HSE gives Ca3Al4Zn2 in #189 (remark: doubtful: it includes the strain energy of another functional's geometry) a formation energy of -0.24 eV per atom.
MS1 predicts that Mo2VSi3 in Amm2 has a formation energy of -0.16 eV per atom.
vdW-DF-cx predicts that Fe2GeS4 in #121 (remark: doubtful: it includes the strain energy of another functional's geometry) has a formation energy of -0.39 eV per atom.
LDA predicts that PtAg4Sn in #12 (remark: doubtful: it includes the strain energy of another functional's geometry) has a formation energy of -0.04 eV per atom.
r2SCAN+rVV10 predicts that Ti6P in P-31m (remark: doubtful: it includes the strain energy of another functional's geometry) has a formation energy of -0.26 eV per atom.
WC predicts that Ru2Ti2CN in Pm (remark: doubtful: it includes the strain energy of another functional's geometry) has a formation energy of -0.68 eV per atom.
HSE gives Ti4RuPtSi4 in #12 a formation energy of -0.86 eV per atom.
As measured, CuInS2 (I-42d) has a formation enthalpy of -222 kJ/mol (give or take 0.034, from 902 to 1,110 K, by Knudsen-cell mass spectrometry). LDA gives CuInS2 in #160 a formation energy of -0.53 eV per atom.
HSE predicts that ordered BaSe0.5S0.25Te0.25 in #47 has a formation energy of -2.22 eV per atom.
LDA gives Cd4SbAsCl2 in #82 (remark: doubtful: it includes the strain energy of another functional's geometry) a formation energy of -0.35 eV per atom.
WC predicts that Hf6ZrTiPd4 in I4mm (remark: doubtful: it includes the strain energy of another functional's geometry) has a formation energy of -0.51 eV per atom.
r²SCAN predicts that KZn4P3 in #166 has a formation energy of -0.41 eV per atom.